DFT results

1. W5Pt (space group Cmmm): r2SCAN cell volume per atom 15.8 Å3/atom
2. VZrP (space group I4/mmm, #139): SevenNet-l3i5 (machine-learned potential) cell volume per atom 15.5 Å3/atom; vs expt.: VZrP (Pnma): volume = 15.39 Å³/atom (diffraction)
3. In2NAs (space group Pmc2_1, #26): r2SCAN cell volume per atom 21.2 Å3/atom
4. ZrSnI6 (space group R-3, #148): PET-OMAD-S (machine-learned potential) cell volume per atom 38.4 Å3/atom